formula  space group  case  theory  remark  result  expt.
bismuth disulfide  C2/m  substitutional thorium on the bismuth site (ThBi)  the study of a defect (r²SCAN+rVV10, against HSE06's band edges, with one trapped carrier's self-interaction removed)  -  ΔH$_{f}$ of the defect at E$_{F}$ = E$_{VBM}$ + E$_{g}$/2 in its most favorable growth limit 0.78 eV  -
La$_{15}$YGa$_{16}$O$_{48}$  R32  -  hybrid DFT (HSE06)  -  net spin moment 0.00 Bohr magnetons per atom  -
Na2ZnSe2  Ibam  -  DFT (r2SCAN)  -  net spin moment 0.00 Bohr magnetons per atom  -
sinoite (disilicon dinitride oxide)  -  -  r²SCAN+rVV10  -  formation enthalpy -1.87 eV per atom  formation enthalpy = -888 kJ/mol (powder, 298.15 K, Knudsen-cell mass spectrometry)
Mn$_{11}$Pb$_{8}$ (100)  Pnma  -  RPBE  -  RPBE-calculated hydrogen adsorption energy ΔE_H* -0.55 eV; RPBE-calculated sulfur adsorption energy ΔE_S* -2.33 eV; DFT-RPBE ΔΔE_ads(H − S) 1.77 eV  -
Ba$_{2}$Fe$_{2}$OS$_{2}$F$_{2}$  I4/mmm  -  r²SCANh  -  net spin moment 0.00 Bohr magnetons per atom  -
Ca5(AsO4)3Cl  P63  -  DFT (r2SCAN)  -  volume 14.3 A^3/atom  -
Cu$_{2}$HgSnTeSe$_{3}$  Cm  -  r²SCANh  -  calculated minimum vertical gap between the valence and conduction bands 0.24 eV; ρ 6.50 g/cm3; ΔE vs. competing phases 14 meV atom⁻¹  -
Ca$_{2}$Au$_{15}$Sn$_{2}$  R-3m  -  DFT (r2SCAN)  -  bulk modulus B$_{0}$ 112 GPa  -
C15 HfNi$_{2}$ (100)  Fd-3m  non-spin-polarized  DFT (r2SCAN)  -  E$_{vac}$ − E$_{F}$ 4.02 eV  -
ordered Zr$_{0.5}$Ti$_{0.5}$Se$_{2}$  P2/m  -  r²SCAN+rVV10  -  ρ 5.27 g/cm3; ΔE vs. competing phases 19 meV atom⁻¹; E$_{coh}$ per atom 5.02 eV per atom; density of states at the Fermi level 0.02 per eV per atom  -
Ho$_{2}$Tl$_{3}$  P4/m  -  DFT (r2SCAN)  -  volume 26.5 A^3/atom  -
MgTiAu$_{2}$ (331)  Fm-3m  -  DFT (r2SCAN)  -  E$_{vac}$ − E$_{F}$ 4.04 eV  -
Al7RhTi8N16  P-1  (100) surface  DFT (r2SCAN)  -  surface energy per unit area 1.67 J/m²  -
Sr$_{3}$Ga$_{2}$P$_{4}$  C2/c  -  G0W0 with spin-orbit coupling  -  calculated band gap 2.04 eV  -
K$_{5}$CuO$_{2}$S  P4/mmm  -  hybrid DFT (HSE06)  -  calculated band gap 2.75 eV  -
Sc$_{2}$SnO$_{2}$  I4/mmm  -  hybrid DFT (HSE06)  -  calculated band gap 0.00 eV  -
HfPd$_{5}$ (151)  Cmmm  -  r²SCAN+rVV10  -  surface energy per unit area 2.12 J/m²  -
Ti3Al  P63/mmc  (0001) surface  RPBE  on (0001), next to Ti  DFT-RPBE H$_{2}$O dissociation barrier relative to the adsorbed molecule 0.20 eV; DFT-RPBE transition state energy for dissociative chemisorption of H$_{2}$O -0.28 eV  -
nevskite (bismuth monoselenide)  P-3m1  -  rev-vdW-DF2  -  volume 30.0 A^3/atom  BiSe (Fm-3m): volume = 26.87 Å³/atom (diffraction)
ordered Ga$_{0.875}$Al$_{0.125}$Bi  F-43m  -  DFT (r2SCAN)  -  shear modulus of elasticity 24 GPa; modulus of elasticity 61 GPa  -
Ir3Al4  Pnma  no spin  DFT (r2SCAN)  -  formation enthalpy -0.73 eV per atom  -
Au$_{2}$InGa$_{2}$ (10-11)  P6$_{3}$/mmc  -  DFT (r2SCAN)  -  surface energy per unit area 0.86 J/m²  -
β-yttrium trialuminide  R-3m  -  DFT (r2SCAN)  -  bulk modulus B$_{0}$ 76 GPa  -
Cs$_{2}$K$_{2}$Au  P4/mmm  -  DFT (r2SCAN)  the magnetic order is undecided  net spin moment 0.05 Bohr magnetons per atom  -
cadmium telluride  -  -  DFT (r2SCAN)  -  bulk modulus B$_{0}$ 40 GPa  bulk modulus = 42.1 GPa
La2O2(O2)  C2/m  -  PBEsol, at the ground state's structure  -  Ce(III) 5d level depth below E$_{C}$ (est.) 0.14 eV  -
Cu$_{2}$CdSnTe$_{2}$S$_{2}$  Fmm2  -  DFT (r2SCAN)  -  ΔE for the lowest-energy site swap of two unlike atoms 0.20 eV  -
MgSc$_{2}$O$_{4}$  Fd-3m  -  DD-RSH-CAM  -  calculated DD-RSH-CAM E$_{g}$(min. direct) − E$_{g}$(fundamental) 0.00 eV  -
MnIn$_{24}$Si$_{11}$S$_{36}$  P1  -  r²SCAN+rVV10  -  volume 24.9 A^3/atom  -
SnMo5O8  P21/c  (011) surface  RPBE  -  RPBE-calculated hydrogen adsorption energy ΔE_H* -0.11 eV  -
half-Heusler ZrRuSb (111)  -  -  DFT (PBEsol)  -  surface energy per unit area 1.50 J/m²  -